Calculated properties

At the LDA level, a substitutional magnesium impurity at the gallium site in GaN in Cmc21, #36 (doped at 1 in 16, biaxially strained by -1.2% in the (11-20) plane) shows a calculated max. energy gap near E_F of 2.185 eV and a calculated electronic gap between occupied and empty levels of 0.000 eV. Experimentally, undoped GaN (wurtzite, P63mc) has a band gap of 3.4 eV (optical). According to LDA, InAlAs2 in P1, #1 has a calculated max. energy gap near E_F of 0.455 eV and a calculated electronic gap between occupied and empty levels of 0.455 eV. According to r²SCAN, a substitutional nitrogen impurity at the oxygen site (next to 2 Al and 2 Y) in YAlO3 in R32, #155 (doped with 4.17% nitrogen) has a calculated max. energy gap near E_F of 2.773 eV and a calculated electronic gap between occupied and empty levels of 1.429 eV. According to PBE0@PBE, a neutral Te vacancy (site 4 of 4) in a sheet of Bi2Sb2SeSTe4 (20-atom cell) has a calculated max. energy gap near E_F of 0.980 eV and a calculated electronic gap between occupied and empty levels of 0.980 eV. According to HSE06@PBE, NbSbO5 in Cc, #9 has a calculated max. energy gap near E_F of 3.702 eV and a calculated electronic gap between occupied and empty levels of 3.702 eV. According to LDA, Cd3MgS2Se2 in Cmm2, #35 has a calculated max. energy gap near E_F of 0.992 eV and a calculated electronic gap between occupied and empty levels of 0.992 eV. At the HSE06@PBE level, MgZn3O4 in P3m1, #156 shows a calculated max. energy gap near E_F of 3.029 eV and a calculated electronic gap between occupied and empty levels of 3.029 eV. Measurements on Mg0.25Zn0.75O (alloy, wurtzite, P63mc) find a band gap of 3.8 eV (film, 300 K, optical absorption). According to HSE, Ag substituting for Cd (site 2 of 6) in Cd2SSe in P3m1 (5.56% Ag) has a calculated max. energy gap near E_F of 1.321 eV and a calculated electronic gap between occupied and empty levels of 0.000 eV. According to PBE0, Sr2TiO4 in Immm, #71 (-0.75% biaxial strain in the (100) plane) has a calculated max. energy gap near E_F of 4.289 eV and a calculated electronic gap between occupied and empty levels of 4.289 eV. In experiments on unstrained Sr2TiO4 (I4/mmm), the band gap is 3.5 eV (powder, UV-Vis against BaSO4). According to B3LYP, a substitutional phosphorus impurity at the arsenic site in In2GaAsSb2 in Pmn21, #31 (sublattice concentration 1/4) (remark: doubtful) has a calculated max. energy gap near E_F of 0.202 eV and a calculated electronic gap between occupied and empty levels of 0.202 eV. According to HSE, neutral antisite gallium on the indium sublattice in InGa3TeSe3 in P3m1, #156 ((0001) biaxial strain ε = -0.75% (indexed on the ordered crystal's axes), 32 atoms per cell) has a calculated max. energy gap near E_F of 1.302 eV and a calculated electronic gap between occupied and empty levels of 1.302 eV. At the HSE06@PBE level, a substitutional tellurium impurity at the chlorine site in SiS2-type BeCl2 (doped with 12.5% tellurium) shows a calculated max. energy gap near E_F of 3.699 eV, a calculated electronic gap between occupied and empty levels of 1.668 eV, a total spin magnetic moment of the cell of 1 Bohr magnetons and a maximum atom-resolved spin moment of 0.375 Bohr magnetons.